DFT results

tetragonal NbAs in No. 109, constrained to the NbP lattice; PET-OMat-S (machine-learned potential); shear modulus (VRH average): 103.3 GPa; modulus of elasticity (Hill average): 272.5 GPa; elastic stiffness coefficient c11: 373.8 GPa; elastic stiffness coefficient c12: 242.6 GPa; elastic stiffness coefficient c13: 192.4 GPa; elastic stiffness coefficient c33: 298.4 GPa
cubic SnC in No. 225; PET-MAD-S 1.6 (machine-learned potential); bulk elastic modulus: 155 GPa
monoclinic ZrTi₂PtSi₄ in No. 6; GGA-PBEsol; cell volume per atom: 15.4 A^3/atom
monoclinic ordered PtPdGe₀.₅Si₁.₅ in No. 6; GGA-PBEsol; DOS near EF (about ±0.2 eV): 0.288 states/eV per atom
gray antimony (Sb), (10-10) in-plane biaxial strain of -0.75%; GGA-PBEsol (remark: doubtful: the k-mesh, or the interpolation on it, may be too coarse); DOS near EF (about ±0.2 eV): 0.078 states/eV per atom
Pb2HfSnO6 in I4/m, +1.6% biaxial strain in the (100) plane; GGA-PBEsol; computed minimum direct band gap: 2.320 eV
CsCl-type AlRu; GGA-PBEsol; density: 8.063 g/cc; average nearest-neighbour interatomic distance: 2.578 Å; a-axis lattice constant: 2.977 Å; mean Al-site bond distance (CN = 8): 2.578 Å; vs lab value: density = 7.87 g/cm³ (CsCl type (B2), theoretical density), a = 2.992 Å (diffraction)
CdHgSe2 in P3m1; HSE; computed energy gap: 0.20 eV
monoclinic Li₅Ni₂Mn₅O₁₂ in No. 5; PBE+U; formation energy: -1.99 eV/atom
B2 CoAl in Pm-3m; PET-OMat-S (machine-learned potential) (remark: without LO-TO splitting); maximum zone-center phonon frequency (no LO-TO splitting): 326 cm⁻¹
cubic Mg₂AuAg in No. 225, (111) in-plane biaxial strain of +3%; GGA-PBE; DOS near EF (about ±0.2 eV): 0.288 states/eV per atom; avg. Fermi velocity vF: 12.26 10⁵ m/s; half-trace of the in-plane stress tensor (compression negative): 4.032 GPa
Al; RPBE; elastic stiffness coefficient c44: 38.36 GPa; νH: 0.304; vL (polycrystal): 6.838 km s⁻¹; transverse elastic wave velocity in the polycrystal: 3.631 km s⁻¹; θD from elastic constants: 476.4 K; vs lab value: C44 = 28 GPa (single crystal, 300 K), Poisson's ratio = 0.34, longitudinal speed of sound = 6300 m/s, or 6.3 km/s (typical value), transverse speed of sound = 3140 m/s, Debye temperature = 394 K (fcc, mean value)
tetragonal Cu₂ZnSnO₄ in No. 82; MACE-MPA-0 (machine-learned potential) (remark: without LO-TO splitting); maximum zone-center phonon frequency (no LO-TO splitting): 512 cm⁻¹
orthorhombic ordered Hf₀.₂₅Zr₀.₅Ti₀.₂₅N in No. 25, Pmm2 site ordering, fraction of unlike pairs = 62%; PW91; computed energy gap: 0.00 eV
hexagonal SiO₂ in No. 182, (11-20) in-plane biaxial strain of -0.75%; PBE+D3; effective mass of electrons: 0.56 m0; vs lab value: SiO2 (amorphous): electron mass = 0.5 m_e (film, tunnelling effective mass, thermally grown thin oxide, Fowler-Nordheim tunnelling)
ZrSi3C4 in P3m1; MACE-MPA-0 (machine-learned potential) (remark: without LO-TO splitting); maximum zone-center phonon frequency (no LO-TO splitting): 779 cm⁻¹
NiSi2 in Fm-3m; DFT-LDA (remark: without LO-TO splitting); maximum zone-center phonon frequency (no LO-TO splitting): 336 cm⁻¹
NbV4C3 in P63/mmc, at 5 GPa; GGA-PBEsol; cell volume per atom: 10.5 A^3/atom
ZrSn2Te6, sheet; GGA-PBE; vacuum work function: 5.36 eV
CaMgOS in R3m; r²SCAN (remark: doubtful: the cell's symmetry or starting geometry may have kept it from a lower structure); computed energy gap: 2.83 eV
ZrPdTe2S2 in P2/m; rev-vdW-DF2; DOS near EF (about ±0.2 eV): 0.312 states/eV per atom
rhombohedral Ba₂Ca₃Co₉ in No. 160; GGA-PBE; formation energy: 0.22 eV/atom
rhombohedral ordered RuGe₀.₂₅Si₀.₇₅ in No. 146, (0001) in-plane biaxial strain of +1%; GGA-PBEsol; elastic strain energy: 3.555 meV atom⁻¹; half-trace of the in-plane stress tensor (compression negative): 4.245 GPa
monoclinic MnFeGaAs in No. 4; GGA-PBE; net magnetic moment μ: 0.76 μB/atom
tetragonal Ba₂CoGe₂O₇ in No. 113; PBE+U; formation energy: -2.52 eV/atom
ordered CdS₀.₅Se₀.₅, freestanding sheet; GGA-PBEsol (remark: doubtful); ionization potential: 4.80 eV
Ti6AlSiC4 in P-6m2, +2% biaxial strain in the (0001) plane; r²SCAN; a-axis lattice constant: 3.130 Å; lattice constant c: 17.96 Å; density: 4.255 g/cc; average nearest-neighbour interatomic distance: 2.235 Å; min. Si–1NN distance: 2.708 Å; longest Si–X distance (X = first-shell neighbor): 2.708 Å; vs lab value: unstrained Ti3Si0.5Al0.5C2 (alloy, P63/mmc): density = 4.35 g/cm³ (polycrystal, 298 K)
orthorhombic ordered W₀.₅Mo₀.₅O₃ in No. 74; MACE-MPA-0 (machine-learned potential) (remark: without LO-TO splitting); maximum zone-center phonon frequency (no LO-TO splitting): 986 cm⁻¹
tetragonal CsAuCl3 perovskite in I4/mmm, +2.4% uniaxial strain along [001]; GGA-PBE; computed energy gap: 0.56 eV
orthorhombic Ta₂NbP₃ in No. 38; SevenNet-0 (machine-learned potential) (remark: without LO-TO splitting); maximum zone-center phonon frequency (no LO-TO splitting): 296 cm⁻¹
cubic perovskite KNbO₃; optB88-vdW; cell volume per atom: 13.0 A^3/atom; vs lab value: KNbO3 (P4mm): volume = 12.98 Å³/atom (diffraction)
trigonal PbGe₃ in No. 156, constrained to the SnGe₃ lattice; GGA-PBEsol (remark: without LO-TO splitting); maximum zone-center phonon frequency (no LO-TO splitting): 275 cm⁻¹